Calculated properties

| crystal | space group | case | measured | functional | remark | result |
|---|---|---|---|---|---|---|
| B20 NiSi | P213 | (001) surface, 4.5 Å film | - | GGA-PBE | - | surface energy σ 0.94 J/m² |
| Ge3Si5 | R3m | C substituting for Ge (site 3 of 3), 1 in 12 | - | PET-MAD-S 1.6 (machine-learned potential) | - | substitution energy 1.74 eV |
| Hf1 N2 Ti1 | P4/mmm | - | - | GGA-PBEsol | - | volume per atom 10.4 Å³/atom |
| Al3 As3 Ga3 P2 Sb1 | Cm | - | - | PET-MAD-S 1.6 (machine-learned potential) | - | volume per atom 23.0 Å³/atom |
| Mg1 S3 Zn2 | R3m | (11$\bar{2}$0) surface, 5.8 Å film | - | HSEsol | - | CBM depth below vacuum 2.92 eV |
| CsGeI3 | R3m | - | band gap = 1.6 eV | r²SCAN | - | computed band-gap energy 1.15 eV |
| In2TeSe | R3m | sheet, 2 layers | - | r²SCAN | doubtful | valence band maximum below the vacuum level 5.31 eV |
| AlMo | Cmmm | (100) surface, 9.9 Å film | - | GGA-PBE | - | computed band-gap energy 0.00 eV |
| N3 Ti2 Zr1 | P$\bar{3}$m1 | Zr-site Ta (Ta$_\text{Zr}$), 1 in 4 | - | GGA-PBE | - | cell parameter a 3.081 Å; length of lattice vector c 7.544 Å; ⟨d$_{NN}$⟩ (dopant site, 6-fold coordination) 2.210 Å; volume change per atom -1.078 % |
| Ba1 O3 Ti1 | Pmm2 | O-site C (C$_\text{O}$) (site 1 of 3), under +1.5% of biaxial strain in the (100) plane, 8.33% C | - | GGA-PBEsol | - | total magnetization of the cell 2 μ_B; maximum atom-resolved spin moment 0.690 μ_B |
| Co | Fm$\bar{3}$m | - | Co (cubic close-packed (fcc), nanocrystalline, Fm-3m): ordered moment = 1.8 μB (film, 21.6 nm, for Co, 300 K, SQUID magnetometry) | GGA-PBEsol | - | density of states within about 0.2 eV of the Fermi energy 1.184 states/eV per atom; Fermi velocity averaged over the Fermi surface 3.696 10⁵ m/s; near-E$_F$ spin polarization -73.36 %; maximum atom-resolved spin moment 1.693 μ_B |
| Sr | Im$\bar{3}$m | (001) surface, 16.3 Å film | - | r²SCAN | - | surface energy σ 0.38 J/m² |
| Al4 Cu1 Pt1 | R$\bar{3}$m | (11$\bar{2}$0) surface, 4.1 Å film | - | r2SCAN+SOC | - | work function φ 4.52 eV |
| Al1 Ga1 O3 | R3c | Al-site Si (Si$_\text{Al}$), 1 in 8 | - | GGA-PBEsol | - | cell parameter a 4.909 Å; length of lattice vector c 13.20 Å; ⟨d$_{NN}$⟩ (dopant site, 6-fold coordination) 1.830 Å; volume change per atom 0.748 % |
| Bi2 Sb2 Se3 Te3 | - | ultrathin sheet | - | GGA-PBE | - | valence band maximum below the vacuum level 5.31 eV |
| 3C-SiC | F$\bar{4}$3m | Si-site Sb (Sb$_\text{Si}$), 1 in 16 | - | SevenNet-l3i5 (machine-learned potential) | - | substitution energy 3.09 eV |
| Ge2 Si1 Sn1 | R3m | - | - | PBE+D3(BJ) | doubtful: it includes the strain energy of another functional's geometry | enthalpy of formation 0.08 eV/atom |
| In2Al2P3Bi | Pm | Ge substituting for Bi, 1 in 4 | - | PBEsol+D3(BJ) | - | computed electronic gap between occupied and empty levels 0.000 eV |
| Pt4 Ru1 | - | film, in (001) orientation,, about 14 Å thick ({110} on the underlying cubic axes), with Pd for the outermost Pt | - | GGA-PBEsol | - | average distance from each atom to its closest neighbor 2.672 Å; vertical height h between the lowest and highest atoms 12.15 Å; substituent–host nearest-neighbor distance in the film 2.640 Å |
| Al1 In2 N3 | P3m1 | neutral In monovacancy (V$_\text{In}$) (site 1 of 2), 24-atom cell, from the pure elements | - | GGA-PBE | doubtful: it includes the strain energy of another functional's geometry | energy of formation 6.01 eV |
| willemite-II Si$_3$N$_4$ | - | Si-site Al (Al$_\text{Si}$), 1 in 12 | undoped Si3N4 (amorphous): band gap = 5.0 eV (stoichiometric) | r²SCAN | - | computed maximum gap around the Fermi energy 4.577 eV; computed electronic gap between occupied and empty levels 0.000 eV |
| Hf1 S2 Se2 Te2 Zr2 | C2 | - | - | vdW-DF-cx | doubtful: it includes the strain energy of another functional's geometry | mixing energy relative to Hf$_3$S$_2$Se$_2$Te$_2$ and Zr$_3$S$_2$Se$_2$Te$_2$ in the C2 structure 0.702 meV/atom |
| Mn1 Se1 | C2/m | Se-site Sb (Sb$_\text{Se}$), under +2% of biaxial strain in the (11-20) plane, 1 in 18 | - | GGA-PBEsol | - | substitution energy 1.93 eV |
| Si5C | I-4m2 | neutral C vacancy, 54-atom cell, Si-rich | - | r²SCAN | doubtful: the reference from which the result counts may be unsound | energy of formation 2.35 eV |
| C2 Si1 Ta1 | P6$_3$mc | (10$\bar{1}$0) surface, 13.9 Å film | - | GGA-PBE | - | density of states within about 0.2 eV of the Fermi energy 0.249 states/eV per atom |
| Ti2Ni2In | P42/mnm | (100) surface, 10.3 Å film | - | GGA-PBEsol | - | average distance from each atom to its closest neighbor 2.476 Å; distance between the top and bottom atomic planes of the slab 8.998 Å; shortest interatomic distance 2.348 Å |
| Ge2 Li1 N3 | Cmc2$_1$ | (110) surface, 4.8 Å film | - | r2SCAN+SOC | doubtful: it includes the strain energy of another functional's geometry | surface energy σ 1.52 J/m² |
| K4PtNi | R-3m | (11-20) surface, 10.7 Å film | - | PET-OMat-S (machine-learned potential) | - | surface energy σ 0.20 J/m² |
| Ag | - | film, in (0001) orientation,, about 7 Å thick, with Ni for the outermost Ag | - | RPBE | - | density of states within about 0.2 eV of the Fermi energy 2.335 states/eV per atom; near-E$_F$ spin polarization -83.84 %; maximum atom-resolved spin moment 0.697 μ_B |
| PtCu3 | Pm-3m | Zn substituting for Pt, 1 in 8 | - | r²SCAN | - | substitution energy 0.12 eV |
| 3R-WS2 | R3m | sheet, 4 layers | bulk WS2 (3R, R3m): smallest direct gap = 2.06 eV (77 K, A exciton transition energy, exciton binding not added) | DFT-LDA | - | computed minimum direct energy gap 1.737 eV |
| hcp Al | - | (10$\bar{1}$0) surface, 12.3 Å film | - | PW91 | - | density of states within about 0.2 eV of the Fermi energy 0.433 states/eV per atom |